Calculated properties

compound, space group, case, functional, remark, result, expt.
FeTbO₃, "Pnma, No. 62", -, PBE+U, "of the electrons alone, at long wavelengths", refractive index (RI) 2.51; birefringence δ 0.0746, -
CsCl-type NiTi, -, -, PBE, -, a-axis lattice constant 3.011 angstrom, a = 3.019 Å (CsCl type)
Nb3Ir, Pm-3n, -, LAK, -, magnetic moment per atom 0.0 μB/atom, -
Ti₄CdCu₃O₁₂, "Im-3, No. 204", -, r²SCAN0, -, a-axis lattice constant 7.338 angstrom, a = 7.384 Å (ceramic)
α-Mn₂SiO₄, -, -, HSE06, -, computed band gap Eg 3.8 eV, -
Rb₂Zn₃Se₄O₁₂, "P2₁/c, No. 14", single point on the r2SCAN geometry, "G₀W₀@r²SCAN, plus r²SCAN's shift by spin-orbit coupling", -, computed minimum direct energy gap 7.08 eV, -
ThBa₃Se₇, "Imm2, No. 44", -, "r²SCAN, corrected for spin-orbit coupling", -, formation enthalpy -1.9 eV atom⁻¹, -
Fe₂CoO₄, "Imma, No. 74", -, PBE+U, -, formation enthalpy -1.6 eV atom⁻¹, "Fe2CoO4 (Fd-3m): formation enthalpy = -1089 kJ/mol (298 K, Kubaschewski's thermochemical tables)"